Computed values

Formula	Space group	Case	observed	Theory	Remark	Result
MoW2Si6	C222	-	-	DFT-PBE	-	lowest optical phonon at the zone centre (negative if imaginary) 152.8 cm⁻¹
Pb2F2ClBr	P4mm	under uniaxial strain of -3% in the [100] direction	-	DFT-PBE	doubtful	hole mass (harmonic mean over directions) 1.573 m_e
In4TeSeS2	R3m	-	-	PBE+D3(BJ)	doubtful: the gap is so narrow that the bands may be inverted	hole mass (harmonic mean over directions) 0.522 m_e
wurtzite InAs	P6_3mc	-	InAs (F-43m): volume 27.79 Å³/atom (diffraction)	DFT (r2SCAN)	-	volume 28 Å³ per atom
Zn2Cd3MgO6	P3m1	P3m1-ordered, unlike-pair fraction 0%	-	DFT-PBE	-	energy of formation -1.4 eV per atom
ScInZn2Al2O8	Pm	at 3 GPa	-	DFT (r2SCAN)	-	theoretical band gap 2.9 eV
PdSb4	Ccce	-	-	r2SCAN+rVV10	-	density of states within about 0.2 eV of the Fermi level 0.591 states/eV per atom
ordered Al0.5Ga0.5F3	R-3	biaxially strained by +2.25% in the (0001) plane	-	DFT-PBE	-	theoretical smallest direct gap 5.600 eV